We ran r2SCAN+rVV10 on tetragonal NaSn3Se4 in I4/mmm and found that its atomic volume is 25.3 Å3/atom. When cubic Co21Ga2B6 in Fm-3m is calculated with revTPSS, the atomic volume is 9.5 Å3/atom. We ran r2SCAN meta-GGA on YAu2 in I4/mmm and found that its atomic volume is 20.9 Å3/atom. When γ-MoNi3 is calculated with r2SCAN meta-GGA, the atomic volume is 11.5 Å3/atom. Experimentally, it has a volume of 11.90 Å³/atom (diffraction).